LDA gives Pb₂CdSn₃S₆ in C2/m, #12 (remark: doubtful: the gap is so narrow that the bands may be inverted) a harmonic average of the effective mass of holes over crystal directions of 0.152 mₑ.

LDA gives ZrP₂O₆H₂ in P3̄m1, #164 ((0001) plane strained biaxially by +1.6%, remaining dimensions unchanged) (remark: doubtful) a harmonic average of the effective mass of holes over crystal directions of 1.955 mₑ.

rVV10 predicts that C₇H₉NO₂S in P1, #1 ((100) plane strained biaxially by +0.75%) (remark: doubtful: the cell isn't fully relaxed) has a harmonic average of the effective mass of holes over crystal directions of 3.360 mₑ, a strain energy per atom of 0.043 meV per atom and an average of the two in-plane principal stresses (tension taken as positive) of 0.137 GPa.

rVV10 predicts that C10H10Cl4N2Pt in C2/m (remark: doubtful) has a harmonic average of the effective mass of holes over crystal directions of 4.558 mₑ.

r2SCAN predicts that CdZn₆Se₇ in R3m, #160 has a harmonic average of the effective mass of holes over crystal directions of 0.442 mₑ, a shear modulus (VRH average) of 26.74 GPa, a Young's modulus (Voigt–Reuss–Hill average) of 70.22 GPa, an elastic tensor component C11 of 103.9 GPa and an elastic tensor component C12 of 43.38 GPa.

r2SCAN predicts that Ca₃Hf₂S₇ in I4/mmm, #139 has a harmonic average of the effective mass of holes over crystal directions of 0.667 mₑ.

r2SCAN+D3(BJ) gives xenon(II) fluoride in I4/mmm, #139 (uniaxial ε_[001] = +1.5%, ε⊥ = 0) a harmonic average of the effective mass of holes over crystal directions of 1.559 mₑ.

r2SCAN gives Be₃ZnS₃Te in Pm, #6 a harmonic average of the effective mass of holes over crystal directions of 0.350 mₑ and a median optical excitation energy of 6.771 eV.

PBEsol gives ZnCdSi2As4 in I-4 a harmonic average of the effective mass of holes over crystal directions of 0.152 mₑ, a shear modulus (VRH average) of 37.51 GPa, a Young's modulus (Voigt–Reuss–Hill average) of 95.67 GPa, an elastic tensor component C11 of 107.1 GPa and an elastic tensor component C12 of 51.78 GPa.

PBEsol gives ZnTe in P6422 (-3.6% biaxial strain in the (11-20) plane) a harmonic average of the effective mass of holes over crystal directions of 0.081 mₑ, a strain energy per atom of 22.46 meV per atom and an average of the two in-plane principal stresses (tension taken as positive) of -3.987 GPa. As measured, unstrained ZnTe (zincblende, F-43m) has a hole mass of 0.68 m_e (300 K).

rev-vdW-DF2 gives BiAsSe₂Te in R3̄m, #166 a harmonic average of the effective mass of holes over crystal directions of 0.238 mₑ.

SCAN gives Na₂BeGeAs₂ in P3m1, #156 (remark: doubtful) a harmonic average of the effective mass of holes over crystal directions of 0.221 mₑ.

HISS predicts that C₆H₄ClNO₂ in P1̄, #2 (remark: doubtful) has a harmonic average of the effective mass of holes over crystal directions of 5.129 mₑ.

GLLB-SC gives Ga₆PAs₅ in C2, #5 a harmonic average of the effective mass of holes over crystal directions of 0.128 mₑ.

mBJ predicts that 8H-carborundum in P6₃mc, #186 ((112̄0) plane strained biaxially by -2.4%, remaining dimensions unchanged) has a harmonic average of the effective mass of holes over crystal directions of 0.602 mₑ. Experimentally, unstrained SiC (4H, P63mc) has a hole mass of 1 m_e (300 K).

PBEsol gives ordered Ga₀.₅Al₀.₅As in P4̄m2, #115 (applied [100]–[001] shear of +1.8%) a harmonic average of the effective mass of holes over crystal directions of 0.160 mₑ, a strain energy per atom of 1.219 meV per atom and a stress in shear of 0.952 GPa.

r2SCAN predicts that cesium tetrathioarsenate in I4̄3m, #217 has a harmonic average of the effective mass of holes over crystal directions of 2.607 mₑ.

r2SCAN+rVV10 predicts that C₁₁H₁₂FIN₄O₃ in P1, #1 (at 2 gigapascals) has a harmonic average of the effective mass of holes over crystal directions of 1.893 mₑ.

PBEsol predicts that ordered Mg₀.₅Hg₀.₅GeP₂ in I4̄, #82 (+1.2% uniaxial strain parallel to [001]) has a harmonic average of the effective mass of holes over crystal directions of 0.240 mₑ, a median optical excitation energy of 3.406 eV, a strain energy per atom of 0.508 meV per atom and an axial stress under uniaxial loading (tensile positive) of 0.658 GPa.

PBEsol gives ordered Hf₀.₅Ti₀.₅MoO₅ in P1̄, #2 (+2.4% uniaxial strain parallel to [001]) (remark: doubtful) a harmonic average of the effective mass of holes over crystal directions of 0.670 mₑ.

mBJ gives C₄H₇I₂NS₂ in Cc, #9 (at 10 gigapascals) a harmonic average of the effective mass of holes over crystal directions of 2.074 mₑ.

LDA predicts that TlRbSn₂O₃ in R3̄m, #166 has a harmonic average of the effective mass of holes over crystal directions of 0.273 mₑ.

PBEsol predicts that Sr3Ca3HfO8 in C2/m (+2% uniaxial strain along [001]) (remark: doubtful) has a harmonic average of the effective mass of holes over crystal directions of 1.135 mₑ.

r2SCAN gives wurtz-stannite Ag₂HgGeS₄ in Pmn2₁, #31 a harmonic average of the effective mass of holes over crystal directions of 0.360 mₑ and a median optical excitation energy of 5.003 eV.

r2SCAN+rVV10 predicts that C₂As₂F₁₂N₂Te₄ in P2₁/c, #14 (remark: doubtful) has a harmonic average of the effective mass of holes over crystal directions of 4.146 mₑ.

SCAN+rVV10 gives MgPb₄S₅ in R3̄m, #166 a harmonic average of the effective mass of holes over crystal directions of 0.184 mₑ.

GFN1-xTB (tight binding) gives tungsten disulphide in P6̄m2, #187 (at 3 gigapascals) (remark: doubtful: it relaxed to a cell whose proportions differ from the given one's by over 8%) a harmonic average of the effective mass of holes over crystal directions of 0.866 mₑ. Experiment gives WS2 (single layer, P63/mmc) a hole mass of 0.4 m_e (monolayer, film, 110 K, ARPES).

rev-vdW-DF2 predicts that GaScO₃ in R3m, #160 has a harmonic average of the effective mass of holes over crystal directions of 0.620 mₑ.

PBEsol predicts that 3R-copper(I) aluminate (uniaxial ε_[0001] = +2%, ε⊥ = 0) (remark: doubtful: two programs disagree under PBEsol) has a harmonic average of the effective mass of holes over crystal directions of 1.840 mₑ. As measured, unstrained CuAlO2 (delafossite 3R, R-3m) has a hole mass of 0.9 m_e (single crystal, in the basal plane, 300 K, ARPES).

r2SCAN+D3(BJ) predicts that tin(IV) sulfide in R3̄m, #166 ((101̄0) plane strained biaxially by +1.5%, remaining dimensions unchanged) (remark: doubtful) has a harmonic average of the effective mass of holes over crystal directions of 1.405 mₑ.

r2SCAN+rVV10 gives C₃₀H₁₂O₄ in P1̄, #2 (at 4 gigapascals) a harmonic average of the effective mass of holes over crystal directions of 1.134 mₑ.

vdW-DF-C09 gives rhombohedral boron nitride (applied [11̄00]–[112̄0] shear of +4.5%) (remark: doubtful) a harmonic average of the effective mass of holes over crystal directions of 0.913 mₑ.